DFT results

Co-Ni-Pd compound CoNi$_{2}$Pd$_{2}$ [R3m, No. 160], fixed CoNi$_{2}$Cu$_{2}$ cell / PBEsol / magnetization M 0.71 μB/atom
Mo [Im-3m] / rev-vdW-DF2 / K$_{0}$ 266 GPa; vs experiment: bulk modulus = 260.7 GPa (ultrasonic interferometry)
barium indium niobium oxide (Ba$_{2}$InNbO$_{6}$) [P4/mmm, No. 123] / PBE0+D3(BJ)-ATM / calculated band-gap energy 2.01 eV
HfTi3O8 [C222] / PBE / lattice constant a 5.440 Å / b-axis lattice constant 9.979 Å / c-axis length 5.446 Å / theoretical density 5.055 g/cc / average nearest-neighbour interatomic distance 1.955 Å
tetragonal Hf₂SrBaO₆ [P4/mmm] / CHGNet 0.3.0 (machine-learned potential) / volume 14.6 A^3/atom
zirconium hafnium oxide (ZrHf$_{3}$O$_{8}$) [P2/m, No. 10] / MACE-MPA-0 (machine-learned potential) / volume 12.9 A^3/atom
Mg2ZrTiO6 [Amm2] / PBE / heat of formation -2.79 eV atom⁻¹
silver gold yttrium oxide (AgAuY$_{2}$O$_{4}$) [P-6m2, No. 187] / MACE-MPA-0 (machine-learned potential) / elastic tensor component C$_{44}$ 13.20 GPa
tausonite (SrTiO$_{3}$) / LDA / volume 11.5 A^3/atom; vs experiment: volume = 11.85 Å³/atom (diffraction)
copper tin oxide (CuSn$_{5}$O$_{6}$) [P4mm, No. 99], -2.4% equibiaxial strain in (001) / LDA / volume 15.6 A^3/atom
iron silicide (FeSi) [P6/mmm, No. 191] / PW91 / DOS within ~0.2 eV of E$_{F}$ 0.709 states/eV per atom / spin polarization near E$_{F}$ -61.64 % / largest local spin magnetic moment μ$_{spin}$ 1.210 Bohr magnetons
Ti$_{6}$BSn$_{2}$ [P-62m, No. 189] / PBE / volume 17.0 A^3/atom
GeSi$_{6}$ [R3m, No. 160] / PBE / volume 20.8 A^3/atom
iridium cobalt silicide (IrCoSi$_{2}$) [P2$_{1}$, No. 4] / PET-OMat-S (machine-learned potential) / volume 12.3 A^3/atom
In$_{2}$AlP$_{2}$Sb [Imm2, No. 44] / revPBE / heat of formation -0.24 eV atom⁻¹
Mn2OSe [R-3m] / r2SCAN / DOS within ~0.2 eV of E$_{F}$ 0.457 states/eV per atom / average v$_{F}$ 3.780 10⁵ m/s / spin polarization near E$_{F}$ 0.91 % / largest local spin magnetic moment μ$_{spin}$ 4.281 Bohr magnetons